Simulation summary

| crystal | space group | theory | remark | result | experiment |
|---|---|---|---|---|---|
| Sc₂Mn₁₂P₇ | P6̄ | r²SCAN | - | shortest Mn–P distance 2.29 Å; shortest Sc–P distance 2.76 Å | - |
| K₆H₂I₃Cl | C2/m | r2SCAN+rVV10 | - | occupation n_3p per Cl atom 5.8; occupied Cl 3p band center relative to the valence band maximum -2.55 eV | - |
| CsLiZn2Br6 | C2/c | r2SCAN+rVV10 | - | absolute value of eQV_zz/h at the lithium nucleus 0.126 MHz; max. NQR freq. (Li) 0.066 MHz; Zn-site V_zz 4.90 ×10²¹ V/m²; electric field gradient asymmetry η at the zinc nucleus 1; absolute value of eQV_zz/h at the zinc nucleus 14.5 MHz; max. NQR freq. (Zn) 3.82 MHz | - |
| HfTiZn2In | Amm2 | r²SCAN | - | absolute value of eQV_zz/h at the titanium nucleus 23.8 MHz; max. NQR freq. (Ti) 4.93 MHz; In-site V_zz 9.63 ×10²¹ V/m²; electric field gradient asymmetry η at the indium nucleus 0.85; absolute value of eQV_zz/h at the indium nucleus 180 MHz; max. NQR freq. (In) 28.1 MHz | - |
| KTl₂BiBr₆ | R3 | r2SCAN+rVV10 shifted to the HSE06 gap | - | long-wavelength refractive index 2.04; ion-clamped dielectric constant 4.15; real part of the complex refractive index at 589 nm 2.13; long-wavelength birefringence 0.035; Δn at 589 nm 0.040; Abbe number 15 | - |
| CaLa₃Ti₄O₁₂ | Pm | r2SCAN+U | - | dE_g/dP 0.5 meV/GPa; theoretical dE_g/d ln V -0.09 eV; theoretical slope of the minimum direct gap vs. ln(V/V_0) -0.24 eV; logarithmic derivative of the magnetic moment with respect to volume 0.55; bulk modulus B 177 GPa | - |
| poitevinite (CuSO₄·H₂O) | - | r2SCAN+U+rVV10 | - | volume per atom 9.6 Å3/atom | volume 9.69 Å³/atom (100 K, diffraction) |
| ScHfAu₆ | Pmm2 | r²SCAN | - | unscreened intraband plasma energy 4.39 eV; lowest bare plasma energy over all polarisations 3.94 eV; lowest volume plasmon energy E_p 11.56 eV; solar absorptivity of the opaque material 42 %; luminous transmittance of a 10 nm thick film 30 %; width of the photon-energy range with hyperbolic dispersion 0.00 eV | - |
| KSn₂VCl₈ | P1̄ | r2SCAN+U+rVV10 | - | N_v at 300 K 1.2e+20 cm^-3; valence-band separation E_v1 − E_v2 within the VBM spin channel 0.22 eV; absolute energy difference between the majority- and minority-spin VBMs 0.30 eV | - |
| LaMg2Al | Cmcm | r²SCAN | - | (ρλ)_max (worst transport axis) 44.8 ×10⁻¹⁶ Ω m² | - |
| LiV₂O₃(PO₄) | P2₁ | r2SCAN+U | - | valence band edge splitting ΔE_v between spin channels 1.49 eV; CBM offset between the two spin channels 0.89 eV | - |
| C₄H₄CuN₄O₆ | Pmna | r2SCAN+rVV10 | - | H-site V_zz 2.75 ×10²¹ V/m²; electric field gradient asymmetry η at the hydrogen nucleus 0.07; absolute value of eQV_zz/h at the hydrogen nucleus 0.190 MHz; max. NQR freq. (H) 0.146 MHz | - |
| Ca₂Pd₃Ga₂ | C2/m | r²SCAN | - | occupation n_4d per Pd atom 9.4; Pd 4d-band center vs. E_F (occupied states) -3.07 eV; occupation n_4s per Ga atom 1.4; Ga 4s-band center vs. E_F (occupied states) -6.34 eV; occupation n_4p per Ga atom 2.4; Ga 4p-band center vs. E_F (occupied states) -2.62 eV | - |
| ordered Hf₀.₅Ti₀.₅Si | Pmc2₁ | r²SCAN | - | average QTAIM atomic volume of Hf 14.3 Å³; average QTAIM atomic volume of Ti 11.1 Å³; average QTAIM atomic volume of Si 19.2 Å³ | - |
| Zr₈Fe₂Ni | C2/m | r²SCAN | - | largest local spin moment inside an integration sphere 1.05 Bohr magnetons | - |
| Sb₄S₅Cl₂ | Pnma | r2SCAN+rVV10 | - | volume per atom 25.9 Å3/atom | volume 25.54 Å³/atom (diffraction) |
| Ca₂AgZn₁₆ | R3m | r²SCAN | metallic, and in good metals electrons carry most of the heat | bulk-to-shear modulus ratio 1.91; longitudinal sound velocity 4.50 km s⁻¹; shear sound velocity 2.50 km s⁻¹; average sound speed v_avg 2.79 km s⁻¹; Debye temperature 329 K; κ_min 0.83 W/(m·K) | - |
| Er₂Cu₂O₅ | Pna2₁ | r2SCAN+U | 4f levels left out | energy above the convex hull 19 meV per atom; ρ 7.86 g/cc; total moment (4f moments not included) 0.00 μB per formula unit | - |
| C₁₂H₈Br₂FeN₄ | Pnnm | r2SCAN+rVV10 | - | electron DOS mass m_de 8.4 m0; N_c at 300 K 6.1e+20 cm^-3; energy separation to the next conduction band of the same spin 0.00 eV; DOS effective mass m*_DOS (holes) 17 m0; N_v at 300 K 1.7e+21 cm^-3; valence-band separation E_v1 − E_v2 within the VBM spin channel 0.00 eV | - |
| MgInF3 | Pm-3m | r²SCAN | - | incompressibility 78 GPa | - |
| Mg₂Ni₃Ir | R3̄m | r²SCAN | - | shortest Ni–Ni bond length 2.39 Å; shortest Ni–Ir distance 2.48 Å; shortest Mg–Ir distance 2.81 Å | - |
| Sn₂OBr₂ | C2/m | HSE | - | theoretical direct gap E_g^dir 2.27 eV; theoretical band gap with SOC 2.06 eV; theoretical E_g^dir (with SOC) 2.24 eV | - |
| Y₂CoAl₄Si₂ | I4/mmm | r²SCAN | - | shear modulus of elasticity 76.4 GPa; E-modulus 183 GPa; lateral contraction ratio ν 0.20; ρ 4.13 g/cc; bulk modulus B 102 GPa; elastic anisotropy index Aᵁ 0.07 | - |
| RuTaO₄ | I4₁md | r²SCAN | - | occupation n_4d per Ru atom 6.2; Ru 4d-band center vs. E_F (occupied states) -2.80 eV; occupation n_5d per Ta atom 2.4; Ta 5d-band center vs. E_F (occupied states) -5.85 eV; occupation n_2p per O atom 4.9; O 2p-band center vs. E_F (occupied states) -5.03 eV | - |
| IrPtBi6 | C2/m | r2SCAN+rVV10 | - | E_f -0.09 eV per atom | - |
| AgMoF₆ | P1̄ | r2SCAN+U | - | N_v at 300 K 9.3e+19 cm^-3; valence-band separation E_v1 − E_v2 within the VBM spin channel 0.60 eV; absolute energy difference between the majority- and minority-spin VBMs 0.49 eV | - |
| CsRbNaBi | P6₃mc | r2SCAN+rVV10 shifted to the HSE06 gap | - | index of refraction at 589 nm for light polarized perpendicular to the c-axis 3.05; RI at 589 nm (along c) 3.28 | - |
| Na2Co2(C2O4)3·2H2O | P21/c | r2SCAN+U+rVV10 shifted to the HSE06 gap | - | lowest photon energy with direct absorption coefficient α_dir ≥ 1 μm⁻¹ 4.42 eV; theoretical blueshift of the absorption onset from the bandgap 0.06 eV; lowest photon energy with direct absorption coefficient α_dir ≥ 10 μm⁻¹ 6.04 eV; coefficient of direct absorption for 589 nm light 0.00 per μm; ideal solar conversion efficiency of a 0.5 micron thick PV cell without phonon-assisted absorption 0.0 % | - |
| Ca₂RhPdSn₄ | Amm2 | r²SCAN | - | unscreened intraband plasma energy 4.54 eV; lowest bare plasma energy over all polarisations 4.06 eV; lowest volume plasmon energy E_p 13.38 eV; solar absorptivity of the opaque material 45 %; luminous transmittance of a 10 nm thick film 30 %; width of the photon-energy range with hyperbolic dispersion 0.00 eV | - |
| C₁₄H₁₂N₂O₂ | Pc | HSE | - | theoretical direct gap E_g^dir 3.20 eV; theoretical band gap with SOC 2.94 eV | - |
| AgAu₄Sb | Cmmm | r²SCAN | - | average QTAIM atomic volume of Ag 16.2 Å³; average QTAIM atomic volume of Au 19.5 Å³; average QTAIM atomic volume of Sb 18.9 Å³ | - |
| KAmSe₂ | R3̄m | r2SCAN+rVV10 | - | E_f -1.78 eV per atom | - |